{"compound": "ordered ScIn₀.₅Ga₀.₅Se₃", "space_group": "#187", "method": "revTPSS", "calculated band-gap energy [eV]": 0.0}
{"compound": "zincblende MgSe", "method": "PBE0", "calculated band-gap energy [eV]": 4.3, "experiment": "band gap 4.05 eV (zinc blende, 300 K)"}
{"compound": "ordered MoS₀.₅Se₁.₅", "space_group": "#164", "method": "HSE06@PBE", "calculated band-gap energy [eV]": 1.0}
{"compound": "Al3 As2 Sb1", "space_group": "#156", "method": "PBE0", "calculated band-gap energy [eV]": 2.0}
{"compound": "Ge3Si3N8", "space_group": "C2", "method": "DFT (LDA)", "calculated band-gap energy [eV]": 3.0}
{"compound": "manganese silver aluminum carbide (Mn₆AgAlC₂)", "space_group": "#123", "method": "DFT-r2SCAN", "calculated band-gap energy [eV]": 0.0}
{"compound": "alpha-Si3N4", "space_group": "P31c", "system": "+4.5% shear strain between [11-20] and [0001]", "method": "GFN1-xTB (tight binding)", "calculated band-gap energy [eV]": 5.0, "experiment": "unstrained Si3N4 (P31c): optical gap 5.6 eV (powder, diffuse reflectance edge)"}
{"compound": "scandium aluminum phosphide (ScAlP₂)", "space_group": "#156", "system": "under 2 GPa pressure", "method": "DFT-HSE06", "calculated band-gap energy [eV]": 2.5}